DFT results

According to r2SCAN, dolomite-type BaTiB₂O₆ (remark: without LO-TO splitting) has a maximum zone-center phonon frequency (no LO-TO splitting) of 1233 cm^-1.

According to r2SCAN, Rb4MgF6 (R-3c) (remark: without LO-TO splitting) has a maximum zone-center phonon frequency (no LO-TO splitting) of 401 cm^-1.

According to r2SCAN, Sr2CuF6 (Cmce) (remark: without LO-TO splitting) has a maximum zone-center phonon frequency (no LO-TO splitting) of 515 cm^-1.

According to r2SCAN+rVV10, CsCl-type CsI (remark: without LO-TO splitting) has a maximum zone-center phonon frequency (no LO-TO splitting) of 65 cm^-1. Experiment gives it a highest zone-centre phonon of 63.71 cm⁻¹ (measured phonon dispersion).